Computed values

ordered Sn0.5Ge0.5TiO4 (space group Pmmm)
functional: HSE06+D3(BJ)
theoretical E_g: 3.1 eV

ordered Zr0.5Ti0.5O2 (space group I-4m2), (100) surface plane, t_film = 3.9 Å
functional: r²SCAN+D3(BJ)
theoretical E_g: 4.1 eV
experimental value: bulk Zr0.5Ti0.5O2 (alloy, Pbcn): band gap = 3.65 eV (diffuse reflectance at room temperature)

Ag4 O1 S1 (space group P-43m)
functional: GGA-PBEsol
theoretical E_g: 0.8 eV

O6 Pb1 Sn1 Ti1 Zr1 (space group R3m)
functional: r²SCAN+rVV10
theoretical E_g: 2.3 eV

In1 N3 Sc1 Y1 (space group Pmmm)
functional: GGA-PBEsol
theoretical E_g: 0.7 eV

ordered Sc0.75In0.25N (space group P4/mmm)
functional: HSE06+D3(BJ)-ATM
theoretical E_g: 1.4 eV

ordered In0.5Ga0.5P0.5As0.5 (space group P3m1), (11-20) surface plane, t_film = 4.1 Å
functional: GGA-PBEsol
theoretical E_g: 1.8 eV

Na (space group Pm-3n)
functional: PBE+rVV10L
theoretical E_g: 0.0 eV
experimental value: Na (phase not stated): band gap = 0 eV (a metal, no gap)